Simulation summary

compound & symmetry & case & method & remark & result & experiment \\
\hline
tetragonal BaCaTi2O6 & P4/mmm & - & r2SCAN & - & mean electron effective mass 0.62 m_e & - \\
orthorhombic Hf2TaNbC4 & Imm2 & - & PBEsol & doubtful: it includes the strain energy of another functional's geometry & formation energy -0.84 eV/atom & - \\
trigonal CoAgCu & P3m1 & - & PBEsol & - & lattice constant a 2.639 Å; lattice constant c 6.454 Å; density 9.829 g/cm³; mean distance to the nearest neighbour 2.532 Å; shortest distance from Ag to its first shell of neighbours 2.639 Å; longest distance from Ag to its first shell of neighbours 2.718 Å & - \\
hexagonal ScRh5 & P6/mmm & - & MACE-MPA-0 (machine-learned potential) & - & elastic constant C44 54.81 GPa; Poisson's ratio (Hill average) 0.336; longitudinal speed of sound in a polycrystal 5.220 km/s; transverse speed of sound in a polycrystal 2.594 km/s; elastic Debye temperature 339.4 K & - \\
trigonal Pb8C7Ge & P3m1 & pressure: 2 GPa & rev-vdW-DF2 & - & density of states within about 0.4 eV of the Fermi level 0.205 states/eV per atom & - \\
hexagonal vanadium nitride & P6_3mc & - & PBE & - & volume 10.7 Å³/atom & VN (Fm-3m): volume 8.79 Å³/atom (diffraction) \\
Ruddlesden-Popper Sr2ZrO4 & I4/mmm & uniaxially strained by -2.4% along [001] & PBEsol & doubtful & mean electron effective mass 0.52 m_e & - \\
orthorhombic LuAlZr2O7 & Imma & - & MACE-MPA-0 (machine-learned potential) & - & formation energy -3.10 eV/atom & - \\
tetragonal ZrNbCN & P4/mmm & - & rev-vdW-DF2 & - & volume 11.8 Å³/atom & - \\
rhombohedral CuAgBr2 & R3m & - & PBEsol & - & lattice constant a 4.067 Å; lattice constant c 21.05 Å; density 5.472 g/cm³; mean distance to the nearest neighbour 2.477 Å; shortest distance from Cu to its first shell of neighbours 2.420 Å; longest distance from Cu to its first shell of neighbours 2.459 Å & - \\
tetragonal Sr3HfTiO7 & I4mm & ε_biax = -1% in the (110) plane & PBEsol & - & hole mass (harmonic mean over directions) 1.393 m_e; energy relative to the unstrained cell 2.675 meV/atom; mean in-plane stress, positive in tension -2.963 GPa & - \\
rhombohedral In4NP2As & R3m & - & r2SCAN & - & formation energy -0.16 eV/atom & - \\
B20 cobalt monosilicide & - & - & PET-OMat-S (machine-learned potential) & - & volume 10.9 Å³/atom & - \\
trigonal InAl2N3 & P3m1 & - & PBEsol & - & mean electron effective mass 0.19 m_e & - \\
tetragonal hafnium silicate & I-4m2 & - & PBE & doubtful & hole mass (harmonic mean over directions) 4.746 m_e & - \\
Zn4SSeTe2 & P-42m & - & r2SCAN & - & volume 24.5 Å³/atom & - \\